reaction Ru(cymene)(chd)* → Ru(cyclo[C(C(CH3)2)CHCHC(CH3)CHCH])(chd)* + H* on Ru(0001), chd: 1,3-cyclohexadiene, cymene: p-cymene by RPBE//rev-vdW-DF2 (remark: this method puts whole depositions too far uphill; a bond is so stretched that an adsorbate may be little more than its pieces) -> reaction energy (each species adsorbed separately) -1.33 eV
bare NiAl(110), N atom (in N2; bonded to N, and to Ni of the surface) of reacted N2O (split into N2 (on Ni) and O (on Al and Ni)), coverage 1.08 per nm² by r2SCAN+rVV10 (remark: other products may be lower) -> bond length N-N 1.11 Å, bond length N-Ni (to the surface) 1.84 Å, height above the adsorbate-free surface's top heavy atom 1.9 Å
gaseous PH3, 10 Pa diluted in 100 Pa N₂ by unimolecular rate theory on CCSD(T)//PBE0-D3(BJ) (remark: the same calculation in ωB97M-V missed its lab check on main-group rates) -> log10 of an upper bound on the total one-step unimolecular decomposition rate in s⁻¹ (100 °C) -36.3, log10 of an upper bound on the total one-step unimolecular decomposition rate in s⁻¹ (200 °C) -26.4, log10 of an upper bound on the total one-step unimolecular decomposition rate in s⁻¹ (300 °C) -19.9, log10 of an upper bound on the total one-step unimolecular decomposition rate in s⁻¹ (400 °C) -15.3
the gas-phase protolysis Ru(EtCp)2 + CH3OH → Ru(CH3O)(EtCp) + EtCpH, EtCpH: 1-ethylcyclopentadiene by transition-state theory with Eckart tunneling on r2SCAN-D4//ωB97X-D3(BJ) (remark: the same calculation in ωB97M-V missed its lab check on rates) -> log10 of the rate constant in cm³ molecule⁻¹ s⁻¹ (100 °C, high-pressure limit) -39.9, log10 of the rate constant in cm³ molecule⁻¹ s⁻¹ (200 °C, high-pressure limit) -33.1, log10 of the rate constant in cm³ molecule⁻¹ s⁻¹ (300 °C, high-pressure limit) -29.2, log10 of the rate constant in cm³ molecule⁻¹ s⁻¹ (400 °C, high-pressure limit) -26.9
non-crystalline In–Ga–Zn oxide with [In]:[Ga]:[Zn] = 2:3:1, In atom (bonded to 5 O at 2.09 to 2.23 Å), quenched, defect-free, sample ID 1 by DFT (r2SCAN) (remark: such values missed their lab check, which had only other elements; a learned potential made the glass) -> quadrupole coupling C_Q of ¹¹⁵In -188 MHz, field-gradient asymmetry η 0.12
interstitial H near the interface of amorphous Al2O3 on amorphous InGaZn4O7, 3.9 Å into the amorphous Al2O3 from interface 1, bonded to 1 O at charge +1, bonded to 2 Al at charge -1 by DFT (r2SCAN) (remark: one site in one model; one charge is only metastable; the same calculation in HSE06 missed its lab check) -> transition level above valence band of amorphous InGaZn4O7 (+1/0) 4.44 eV, transition level above valence band of amorphous InGaZn4O7 (+1/-1) 2.71 eV
amorphous SiO₂ with 4.1 OH/nm², reaction CH3O3S* + H2 → MeSO3H + H* at a full inhibitor layer of methanesulfonic acid (bound by MeSO3H + OH* → CH3SO3* + H2O; 3.4 per nm²), surface cell area 1.45 nm² by ωB97M-V//r2SCAN+rVV10 (remark: r2SCAN+rVV10 missed its lab check on layers' densities and losses; one patch of a glass that a learned potential made; the slab has a lower form) -> activation barrier (from the adsorbed state) 1.92 eV, transition-state energy (relative to the separated reactants) 1.79 eV, reaction energy (from the separated reactants to the adsorbed products) 0.56 eV, reaction energy (from the separated reactants to the separated products) 1.32 eV, desorption energy of the gaseous product 0.77 eV
clean AlN(101̄0) surface, Al atom (in AlCl2; bonded to 2 Cl, and to 2 N and Al of the surface) of reacted AlCl3 (split into AlCl2 (on Al and N) and Cl (on Al)), coverage 1.08 × 10¹⁴ cm⁻² by PBEsol ΔSCF on r2SCAN+rVV10 geometries (remark: its lab check passed, but had no case like this; its calibration, in a metal, may not carry over; other products may be lower) -> core-level Al 2p3/2 binding energy (from the vacuum level of the adsorbate-free surface, calibrated to one measured line) 79.68 eV
clean copper (111) versus OH-terminated amorphous SiO₂ (4.1 OH/nm²), initial uptake of Hf(NO3)4 after the inhibitor acetic acid (100 Pa; a full layer wherever it stays), 10 Pa precursor partial pressure by transition-state theory on optB88-vdW//r2SCAN+rVV10 (no better than guessing on published processes) (remark: r2SCAN+rVV10 missed its lab check on sticking probabilities; first steps on ideal surfaces, not a film's selectivity; one patch of a glass that a learned potential made; the limits are for a further step that takes 1 s or no time; the slab has a lower form; this approach missed its lab check on selectivity; uptake on Cu(111) is rough) -> lower limit of log10 of the uptake rate on Cu(111) over that on SiO2 (150 °C) -8.7, upper limit of log10 of the uptake rate on Cu(111) over that on SiO2 (150 °C) 0.1
beta-Si₃N₄ (P6₃/m, No. 176), Ge-on-Si substitution paired with a N vacancy defect (Ge_Si–Vac_N), N site, CN = 3 (Si), d_avg = 1.73 Å, M = 1 μB (q = 0), 0 μB (q = -1), metastable at q = -1 by DD-r2SCAN (remark: such values missed their lab check) -> relaxation energy (charge 0, from the geometry of charge -1) 1.16 eV, Huang Rhys factor (charge 0, from the geometry of charge -1) 30, effective phonon energy (charge 0, along the 0/-1 configuration coordinate) 33 meV, relaxation energy (charge -1, from the geometry of charge 0) 1.19 eV, Huang Rhys factor (charge -1, from the geometry of charge 0) 29, effective phonon energy (charge -1, along the 0/-1 configuration coordinate) 35 meV
Si, substitutional B dopant paired with a substitutional S dopant (B_Si–S_Si), charge 0, spin 1/2, about C3v symmetry, nucleus: B with 3 Si at 2.02 Å, part of the defect and with the most spin by r2SCAN on HSE06 geometries (remark: probably depends on the cell's size; in a test radical the isotropic part was over 25% off the all-electron value) -> isotropic ¹¹B hyperfine coupling a 53.2 MHz, axial ¹¹B hyperfine coupling b (A∥ = a + 2b) 15.2 MHz
cyclo[CH2CH2CH2CH2CH2] adsorbed on Mo(110) by detailed balance with unit sticking on rev-vdW-DF2 (remark: this method missed its lab check on binding energies) -> log10 of the desorption rate constant in s⁻¹ (200 °C) 10.1, log10 of the desorption rate constant in s⁻¹ (300 °C) 11.1, log10 of the desorption rate constant in s⁻¹ (400 °C) 11.7
surface reaction CHCO_ads → CH_ads + CO_ads over Ni(111) by harmonic transition-state theory on RPBE//rev-vdW-DF2 -> log10 of the forward rate constant in s⁻¹ (200 °C) 10.9, log10 of the forward rate constant in s⁻¹ (300 °C) 11.4, log10 of the forward rate constant in s⁻¹ (400 °C) 11.7, log10 of the backward rate constant in s⁻¹ (300 °C, per site at unit coverages) 3.0
NbSi₂(101̄1) (C40 phase) with a clean, flat Si-terminated surface, termination whose top layer sits 0.50 Å above the next (Nb/Si) layer, primitive surface unit cell by LAK + Boltzmann transport (remark: the same calculation in r2SCAN missed its lab check on pure metals) -> diffuseness 1 - p of electron scattering (share of drift momentum lost, 0 if specular) 0.603, added resistivity times thickness per surface of a thick film (averaged over current directions) 24.55 μΩ cm nm, added resistivity times thickness per surface of a thick film (current along [1-210]) 17.41 μΩ cm nm, added resistivity times thickness per surface of a thick film (current along [10-1-2]) 31.85 μΩ cm nm, diffuseness 1 - p of electron scattering (share of drift momentum lost, 0 if specular) (before relaxation) 0.601, added resistivity times thickness per surface of a thick film (if it were fully diffuse) 40.72 μΩ cm nm
gas-phase dissociative electron attachment e⁻ + SiMe2(OEt)2 → SiMe(OEt)2⁻ + CH3 by ωB97M-V//ωB97X-D3(BJ) (remark: not checked against measurements) -> thermochemical threshold energy at 0 K 2.88 eV
gaseous AlH(nBu), name: butylhydridoaluminium by CCSD(T)//ωB97X-D3(BJ) (remark: not checked against measurements) -> vertical ionization energy 6.97 eV, vertical electron affinity 0.59 eV, adiabatic electron affinity 1.05 eV, anion vertical detachment energy 1.31 eV
gas-phase reaction Ir(hfac)(chd) + H2 → IrH(chd) + Hhfac, chd: 1,3-cyclohexadiene, hfac: hexafluoroacetylacetonato by r2SCAN-D4//PBE0-D3(BJ) (remark: not checked against measurements) -> reaction enthalpy at 298 K 184.5 kJ/mol
(111) fcc Cu / (112̄0) P63/mmc Al₃Ir heterojunction, stacking listed from the bottom, 21:2 coincidence supercell, up to 2.6% strain, close-packed rows aligned by r2SCAN + Landauer transport (remark: this method missed its lab check on sharp joins of pure metals; an idealized interface) -> specific resistance 4.76 fΩ m², mean electron reflection probability (incident from the lower Cu) 87.6 %, mean electron reflection probability (incident from the upper Al3Ir) 44.0 %, Landauer conductance per area 0.1383 ×10¹⁵ S/m²
hydroxylated α-Al2O3(0001), with 15.3 bridging OH per nm², reaction O-H* + Zr(NEtMe)4 → O-Zr(NEtMe)3* + HNEtMe (first ligand exchange), 1.37 nm² cell by ωB97M-V//r2SCAN+rVV10 (remark: r2SCAN+rVV10 missed its lab check on barriers) -> activation barrier (from the adsorbed state) 0.50 eV, transition-state energy (relative to the separated reactants) -0.90 eV, reverse barrier (from the adsorbed products) 0.04 eV
two-atom system of uncharged Ni and Sn in free space, lowest-energy state found, zero impact parameter, as a function of c.m. collision energy by scalar-relativistic r2SCAN (remark: not checked against measurements) -> distance of closest approach (at 1000 eV) 0.619 Å, distance of closest approach (at 3000 eV) 0.4476 Å
one Ta atom replacing one Si atom 1.5 Å under the Si-terminated (011) face of IrSi, lattice parameters b < a < c by BEEF-vdW on rescaled rev-vdW-DF2 geometries (remark: the same calculation in rev-vdW-DF2 missed its lab check on pure metals; a whole plane shifted sideways, so it may depend on the slab's size) -> substitution energy (Ta taken from solid Ta, Si returned to solid Si) 1.13 eV
InGaZnO4 (P2/m), W on In's site next to interstitial O, Ga and Zn ordered in rows, charge +3, C1 symmetry, atom: the defect's O, with 1 O and 1 W as neighbours by DFT (r2SCAN) (remark: further local modes may be missing) -> on-site force constant (stiffest axis, with all other atoms held) 35.1 eV/Å², on-site force constant (middle axis, with all other atoms held) 17.5 eV/Å², on-site force constant (softest axis, with all other atoms held) 2.78 eV/Å²
two-atom system of uncharged Fe and Lu in free space, lowest electronic state found, unrestricted calculation by scalar-relativistic r2SCAN -> net number of unpaired spins (0.3 Å apart) 3, net number of unpaired spins (0.35 Å apart) 3, net number of unpaired spins (0.4 Å apart) 3, net number of unpaired spins (0.45 Å apart) 1, net number of unpaired spins (0.5 Å apart) 1, net number of unpaired spins (0.6 Å apart) 1
Al₃Sc in amorphous form, liquid-quenched by DFT (PBEsol) (remark: a learned potential made the glass) -> typical distance from Sc to the nearest Sc 3.28 Å, typical distance from Sc to the nearest Al 2.83 Å, typical distance from Al to the nearest Al 2.63 Å
the gas-phase reaction Li(C5Me5) → Li + C5Me5 by a collision-limit estimate on ωB97M(2)//PBE0-D3(BJ) (remark: not checked against measurements) -> log10 of an upper bound on the high-pressure rate constant in s⁻¹ (200 °C) -15.6, log10 of an upper bound on the high-pressure rate constant in s⁻¹ (300 °C) -9.8, log10 of an upper bound on the high-pressure rate constant in s⁻¹ (400 °C) -5.6
cubic Ir (Fm3̄m, No. 225), Ir-site Se at the (111) ISF by RPBE on r2SCAN geometries (remark: not checked against measurements; a lower structure may be missing) -> segregation energy (on the site nearest the fault plane, negative if bound) -0.369 eV
isolated slab with 6 metal-atom layers built from bulk ferroelectric Pca21 ZrO₂ in the (001) orientation, polar axis ∥ c, per 1×2 cell of 53 Å²: 2 OH⁻ on the positive face, 2 H⁺ on the negative face, 2 Al-for-Zr substitutions, 1 O vacancy, with Al in the surface cation layer at the negative end of the polarization by one-shot HSE06 on r2SCAN+rVV10 orbitals and geometries (remark: not checked against measurements; includes a lasting rearrangement of the host; sensitive to the arrangement of H; the k-mesh can miss a band edge) -> ionisation energy (polarization's positive face) 7.49 eV, ionisation energy (polarization's negative face) 7.60 eV, electron affinity (polarization's positive face) 2.21 eV, electron affinity (polarization's negative face) 2.32 eV, calculated band gap (counting any surface states) 5.3 eV
excess fluorine atom in a-Ti₃₇Al₂₇C₃₆, one structural model, energetically preferred site, distances to Ti: 2.06, 2.16, 2.22, 2.31 Å by DFT (r2SCAN) (remark: a most stable site has a host atom moved to another place, and a lower one may have been missed; a learned potential made the glass) -> Bader charge of F -0.85 e, rough partial volume of F 11.1 Å³, largest displacement of a host atom (one of C) 2.55 Å
TiB (Pnma) by DFT (r2SCAN) -> lattice constant a 6.1024 Å, lattice constant b 3.0475 Å, lattice constant c 4.557 Å [experiment: a = 6.14, b = 3.06, c = 4.57 Å (polycrystal, Debye-Scherrer X-ray powder diffraction, on the paper's own axes)]
CH₃CH(CH₃)C(CH₃)CH₃* → CH₃C(CH₃)C(CH₃)CH₃* + H* on the Al-terminated RuAl(100) surface by harmonic transition-state theory on optB88-vdW//rev-vdW-DF2 (remark: the same calculation in rev-vdW-DF2 missed its lab check on barriers) -> log10 of the forward rate constant in s⁻¹ (200 °C) 3.8, log10 of the forward rate constant in s⁻¹ (300 °C) 5.5, log10 of the forward rate constant in s⁻¹ (400 °C) 6.7, log10 of the backward rate constant in s⁻¹ (300 °C, per site at unit coverages) 7.8
Al/Co-terminated CoAl(110) with adsorbed AlHF₂ by optB88-vdW//rev-vdW-DF2 (remark: the same calculation in rev-vdW-DF2 missed its lab check) -> adsorption energy (negative if bound) -2.59 eV, formation energy (against Al(s), HF(g) and H2(g)) -5.09 eV
m-ZrO₂ (1̄11) slab in vacuum (P21/c, 5 cation layers), O → 2 Cl substitution, 1 per 44 Å² on each side by r2SCAN+rVV10 (remark: the same calculation in HSE06 missed its lab check; the k-mesh can miss a band edge) -> ionisation energy (from the bulk band edge, mean of both faces) 8.07 eV